Simulation summary

formula; space group; case; theory; remark; result; expt.
orthorhombic CdZn₄SSe₄; Imm2; -; PBEsol; -; energy of formation -0.66 eV per atom; -
Fe2Co2PtNi; P4/mmm; -; PBEsol; -; bulk modulus 225 GPa; -
tetragonal Rh₂ZnSi; P4/mmm; -; AM05; -; volume 12.8 Å³ per atom; -
hexagonal thallium cobalt trichloride; P6₃/mmc; -; PBEsol+SOC; -; net moment 0.60 μB per atom; -
tetragonal VIr; -; -; PBEsol; -; lowest optical phonon at the zone centre (negative if imaginary) 179.8 cm⁻¹; -
CaAuSb; P63mc; -; PET-OMAD-S (machine-learned potential); -; volume 23.7 Å³ per atom; CaAuSb (P63/mmc): volume 23.85 Å³/atom (diffraction)
Fe2GaGe; Fm-3m; -; PET-OMat-S (machine-learned potential); -; bulk modulus 175 GPa; -
tetragonal MgZnTe₂; P4̄m2; (001)-plane biaxial strain: -2.25%; r²SCAN+D4; -; "energy relative to the unstrained cell 5.382 meV/atom; mean in-plane stress, positive in tension -1.281 GPa"; -
cubic copper; Fm3̄m; shear strain of +3.6% between the [001] and [110] directions; rSCAN; -; "density of states within about 0.2 eV of the Fermi level 0.283 states/eV per atom; mean Fermi velocity 11.54 10⁵ m/s; energy relative to the unstrained cell 4.026 meV/atom; shear stress 3.212 GPa"; -
Mg2CdZn3Se6; P3m1; -; MACE-MPA-0+D3(BJ) (machine-learned potential); -; "shear modulus (Hill average) 17.94 GPa; Young's modulus (Hill average) 48.53 GPa; elastic constant C11 80.90 GPa; elastic constant C12 44.98 GPa; elastic constant C13 35.65 GPa; elastic constant C33 98.01 GPa"; -
Pb2Mn2S3Te; Pm; -; LDA; "not the ground state; doubtful"; mean electron mass 3.21 electron masses; -
tetragonal AgIr₂Cu; P4/mmm; at the lattice parameters of RuIr₂Cu; PBEsol; -; "resistivity times mean free path, ρλ (in the basal plane) 4.337 10⁻¹⁶ Ω m²; resistivity times mean free path, ρλ (along c) 6.070 10⁻¹⁶ Ω m²"; -